DFT results

According to r²SCANh, ordered ZrSnS3.5Se0.5 [Cm, monoclinic] has a calculated maximum bandgap in the neighbourhood of the Fermi energy of 1.101 eV and a calculated E_gap (HOMO-LUMO) of 1.101 eV. At the HSE06+D3(BJ) level, GaAlO3 [Cm] shows a calculated maximum bandgap in the neighbourhood of the Fermi energy of 5.043 eV and a calculated E_gap (HOMO-LUMO) of 5.043 eV. In experiments on GaAlO3 (alloy, R-3c), the band gap is 6.45 eV (film, XPS energy-loss onset). According to RPBE, a neutral Ge-on-Si antisite (site 6 of 6) in Ge4Si3 [Cm] (42-atom cell) has a calculated maximum bandgap in the neighbourhood of the Fermi energy of 0.581 eV and a calculated E_gap (HOMO-LUMO) of 0.581 eV. At the HSE06+D3(BJ) level, a neutral vacancy on the O sublattice (V_O) (next to 4 Mg and 2 Zn) in ordered Mg0.5Zn0.5O [P4/mmm, tetragonal] (32-atom cell) shows a calculated maximum bandgap in the neighbourhood of the Fermi energy of 2.708 eV and a calculated E_gap (HOMO-LUMO) of 2.708 eV. As measured, Mg0.5Zn0.5O (alloy) has a band gap of 4.5 eV (film, metastable solid solution). According to r2SCAN, a P atom occupying a S lattice site (P_S) (site 4 of 4) in IrS2 [Pnma, orthorhombic] (1 in 32) has a calculated maximum bandgap in the neighbourhood of the Fermi energy of 0.201 eV and a calculated E_gap (HOMO-LUMO) of 0.201 eV. When undoped IrS2 (Pnma) is measured, the band gap is 0.9 eV (powder, 300 K, optical absorption). According to PBEsol, a F atom occupying an O lattice site (F_O) (next to 1 Sc and 2 Ta) in ScTaO4 [I-4m2, tetragonal] (12.5% F) (remark: doubtful: the cells may be in different spin or electronic states, so their differences needn't come from the stated change) has a calculated maximum bandgap in the neighbourhood of the Fermi energy of 3.109 eV. At the HSEsol level, a neutral vacancy on the Zn sublattice (V_Zn) in MgZnSiO4 [Imma, orthorhombic] (28-atom cell) shows a calculated maximum bandgap in the neighbourhood of the Fermi energy of 3.471 eV, a calculated E_gap (HOMO-LUMO) of 0.000 eV, a M_tot per cell of 2 μB and a largest local spin magnetic moment μ_spin of 0.214 μB. According to PBE, β-Si3N4 [P63/m] has a calculated maximum bandgap in the neighbourhood of the Fermi energy of 4.321 eV and a calculated E_gap (HOMO-LUMO) of 4.321 eV. As measured, Si3N4 (amorphous) has a band gap of 5.0 eV (approximate value). At the r2SCAN level, a neutral vacancy on the Ti sublattice (V_Ti) (6-fold site) in bronze-phase TiO2 (36-atom cell) shows a calculated maximum bandgap in the neighbourhood of the Fermi energy of 1.867 eV and a calculated E_gap (HOMO-LUMO) of 0.573 eV. Experimentally, TiO2 (TiO2 (B), C2/m) has a band gap of 3.0 eV (n-type). According to LDA, loellingite FeAs2 has a calculated maximum bandgap in the neighbourhood of the Fermi energy of 0.222 eV and a calculated E_gap (HOMO-LUMO) of 0.222 eV. As measured, FeAs2 (Pnnm) has a band gap of 0.22 eV. According to PBE0@PBE, a neutral Nb-on-Ta antisite in Li2TaNbO6 [R3] (40-atom cell) has a calculated maximum bandgap in the neighbourhood of the Fermi energy of 6.165 eV and a calculated E_gap (HOMO-LUMO) of 6.165 eV. At the B3LYP level, a neutral vacancy on the K sublattice (V_K) in ordered KTa0.5Nb0.5O3 [Fm-3m, cubic] (40-atom cell) shows a calculated maximum bandgap in the neighbourhood of the Fermi energy of 3.055 eV, a calculated E_gap (HOMO-LUMO) of 0.000 eV and a largest local spin magnetic moment μ_spin of 0.050 μB. As measured, undoped KTa0.5Nb0.5O3 (alloy) has a band gap of 3.6 eV. At the r2SCAN level, a neutral vacancy on the Hf sublattice (V_Hf) in ordered Hf0.25Zr0.5Ti0.25O2 [I-4, tetragonal] (48-atom cell) shows a calculated maximum bandgap in the neighbourhood of the Fermi energy of 2.375 eV and a calculated E_gap (HOMO-LUMO) of 1.008 eV. At the r2SCAN level, a Sn atom occupying a Ge lattice site (Sn_Ge) in ordered Ge0.125Si0.875 [P3m1, trigonal] (1 in 4) shows a calculated maximum bandgap in the neighbourhood of the Fermi energy of 0.518 eV and a calculated E_gap (HOMO-LUMO) of 0.518 eV. According to HSE06@PBE, NaAsF6 [R-3, rhombohedral] has a calculated maximum bandgap in the neighbourhood of the Fermi energy of 7.586 eV and a calculated E_gap (HOMO-LUMO) of 7.586 eV. At the HSE06 level, a Ni atom occupying an In lattice site (Ni_In) in ZnInAlO4 [Imma, orthorhombic] (1 in 4) (remark: doubtful) shows a calculated maximum bandgap in the neighbourhood of the Fermi energy of 1.822 eV and a calculated E_gap (HOMO-LUMO) of 1.822 eV. According to HSE06@PBE, a neutral vacancy on the Sn sublattice (V_Sn) (site 2 of 2) in HfSnO4 [Cm, monoclinic] (36-atom cell) has a calculated maximum bandgap in the neighbourhood of the Fermi energy of 2.268 eV, a calculated E_gap (HOMO-LUMO) of 1.113 eV, a M_tot per cell of 2 μB and a largest local spin magnetic moment μ_spin of 0.366 μB. At the r2SCAN level, Sn3S2Se4 [P3m1, trigonal] shows a calculated maximum bandgap in the neighbourhood of the Fermi energy of 0.958 eV and a calculated E_gap (HOMO-LUMO) of 0.958 eV. According to PBE0@PBE, a neutral Se interstitial in W3MoS4Se4 [P1] (24-atom cell) has a calculated maximum bandgap in the neighbourhood of the Fermi energy of 1.378 eV and a calculated E_gap (HOMO-LUMO) of 1.378 eV. At the r2SCAN level, a neutral vacancy on the O sublattice (V_O) (site 4 of 4) in ordered Hf0.75Zr0.25O2 [P2/m, monoclinic] (24-atom cell) shows a calculated maximum bandgap in the neighbourhood of the Fermi energy of 2.521 eV and a calculated E_gap (HOMO-LUMO) of 1.356 eV. At the PBE0 level, a Ga atom occupying a Sc lattice site (Ga_Sc) in ScZnInO4 [Imma, orthorhombic] (1 in 4) shows a calculated maximum bandgap in the neighbourhood of the Fermi energy of 4.387 eV and a calculated E_gap (HOMO-LUMO) of 4.387 eV. According to LDA, a N atom occupying an O lattice site (N_O) (site 3 of 3) in Ta2O5 [Cmmm, orthorhombic] (5% N) has a calculated maximum bandgap in the neighbourhood of the Fermi energy of 1.282 eV and a calculated E_gap (HOMO-LUMO) of 0.694 eV. In experiments on undoped Ta2O5 (Amm2), the band gap is 4.0 eV (powder, diffuse reflectance). According to r2SCAN, Pb substituting for In (site 1 of 3) in In3GaP4 [R3m] (1 in 12) has a calculated maximum bandgap in the neighbourhood of the Fermi energy of 0.352 eV and a calculated E_gap (HOMO-LUMO) of 0.000 eV. In experiments on In0.75Ga0.25P (P63mc), the band gap is 1.6 eV (nanostructure, 10 K, photoluminescence assigned to band-to-band emission). At the HSEsol level, CaMgC2N4 [C2/m] shows a calculated maximum bandgap in the neighbourhood of the Fermi energy of 4.762 eV and a calculated E_gap (HOMO-LUMO) of 4.762 eV. According to PBEsol, ordered Sn0.5Si2.5N4 [R-3m, rhombohedral] has a calculated maximum bandgap in the neighbourhood of the Fermi energy of 2.409 eV and a calculated E_gap (HOMO-LUMO) of 2.409 eV. According to r2SCAN, ordered Ge0.25Si0.75 [Pmma, orthorhombic] has a calculated maximum bandgap in the neighbourhood of the Fermi energy of 0.656 eV and a calculated E_gap (HOMO-LUMO) of 0.656 eV. According to LDA+U, a Cl atom occupying a F lattice site (Cl_F) (next to 2 Co and 1 Mn) in MnCoF4 [Cmm2, orthorhombic] (1 in 16) (remark: doubtful) has a calculated maximum bandgap in the neighbourhood of the Fermi energy of 1.933 eV. At the PBE level, a neutral vacancy on the Cd sublattice (V_Cd) in ordered Cd0.5Zn0.5SnO3 [R3, rhombohedral] (40-atom cell) shows a calculated maximum bandgap in the neighbourhood of the Fermi energy of 1.396 eV and a calculated E_gap (HOMO-LUMO) of 0.000 eV. According to PBEsol, a N atom occupying an O lattice site (N_O) in α-Rh2O3 (4.17% N) has a calculated maximum bandgap in the neighbourhood of the Fermi energy of 0.450 eV and a calculated E_gap (HOMO-LUMO) of 0.000 eV. Experimentally, undoped Rh2O3 (Rh2O3-I, corundum, R-3c) has an optical gap of 1.22 eV (indirect, weak transition near 830 nm, reflectance). At the PBEsol+D3(BJ) level, an In atom occupying a Cd lattice site (In_Cd) in CdCl2 [C2/m, monoclinic] (1 in 12) shows a calculated maximum bandgap in the neighbourhood of the Fermi energy of 2.306 eV and a calculated E_gap (HOMO-LUMO) of 0.150 eV. Experimentally, undoped CdCl2 (phase not stated) has a band gap of 6.7 eV (35 K, approximate, onset of interband transition above exciton peak, reflectance). According to PBEsol, an In atom occupying a Cd lattice site (In_Cd) (site 1 of 4) in ordered CdSe0.25Te0.75 [R3m, rhombohedral] (6.25% In) has a calculated maximum bandgap in the neighbourhood of the Fermi energy of 0.244 eV and a calculated E_gap (HOMO-LUMO) of 0.000 eV. According to GFN1-xTB (tight binding), neutral Ge on the Si site (Ge_Si) (site 3 of 5) in GeSi2 [Cm, monoclinic] (36-atom cell) has a calculated maximum bandgap in the neighbourhood of the Fermi energy of 0.302 eV and a calculated E_gap (HOMO-LUMO) of 0.302 eV.